DFT results

r2SCAN-L predicts that L12 Fe3Ga has a mean atomic volume of 12.1 Å³/atom. As measured, it has a volume of 12.67 Å³/atom (diffraction).
PET-MAD-S 1.6+D3(BJ) (machine-learned potential) predicts that La2SeF2Cl2 [R-3m, No. 166] has a mean atomic volume of 22.2 Å³/atom.
PET-OMat-S (machine-learned potential) predicts that ZnAl2SeTe3 [P1, No. 1] has a mean atomic volume of 30.0 Å³/atom.
r²SCAN gives L10 VIr [P4/mmm, No. 123] a mean atomic volume of 13.6 Å³/atom. In experiments on VIr (P4/mmm), the volume is 13.79 Å³/atom (diffraction).
r²SCAN gives Ta3NbPt8 [Immm] a mean atomic volume of 16.2 Å³/atom.
GGA-PBEsol gives HfSnO4 [P2/c, No. 13] a mean atomic volume of 12.1 Å³/atom.
r²SCAN predicts that WIr2Al8 [Immm, No. 71] has a mean atomic volume of 15.1 Å³/atom.
PET-OMat-S (machine-learned potential) gives Hf3ZrNi4Ga2Bi2 [C2] a mean atomic volume of 18.7 Å³/atom.
GGA-PBEsol predicts that LaY2B6 [R-3m] has a mean atomic volume of 12.5 Å³/atom.
MACE-MPA-0 (machine-learned potential) gives Cs3ReO4 [I-42m, No. 121] a mean atomic volume of 24.7 Å³/atom.
r²SCAN gives Ga3BNP3 [Cm] a mean atomic volume of 15.4 Å³/atom.
GGA-PBEsol gives LaCe3Co2Ni2N2 [Fmmm] a mean atomic volume of 17.1 Å³/atom.
PET-OMat-S (machine-learned potential) gives Ag4TiTe4 [I-42m, No. 121] a mean atomic volume of 30.1 Å³/atom.
PET-OMat-S (machine-learned potential) predicts that Cs4CrS4 [I-42m, No. 121] has a mean atomic volume of 38.3 Å³/atom.
HSE gives Ni3PdAu3In2 [Cm] a mean atomic volume of 15.4 Å³/atom.
r2SCAN+D3(BJ) gives Zn2GeO4 [R-3, No. 148] a mean atomic volume of 13.2 Å³/atom. In experiments on it, the volume is 13.41 Å³/atom (diffraction).
HSE predicts that ZrTi2MoGe2 [P4mm] has a mean atomic volume of 16.5 Å³/atom.
r²SCAN gives BaGa2Se4 [Cccm, No. 66] a mean atomic volume of 29.4 Å³/atom.
r²SCAN predicts that AuAg8 [I4/mmm] has a mean atomic volume of 17.3 Å³/atom.
GGA-PBEsol gives Cu3SeSCl2 [C2] a mean atomic volume of 20.8 Å³/atom.
r²SCAN gives Ta9Nb2 [C2/m, No. 12] a mean atomic volume of 18.1 Å³/atom.
PET-OMat-S (machine-learned potential) predicts that Ag2Cu5 [R-3m, No. 166] has a mean atomic volume of 13.7 Å³/atom.
r²SCAN gives NbPtGe [Pnma] a mean atomic volume of 16.0 Å³/atom.
r²SCAN gives TiTaRu2Al4 [P4mm] a mean atomic volume of 15.6 Å³/atom.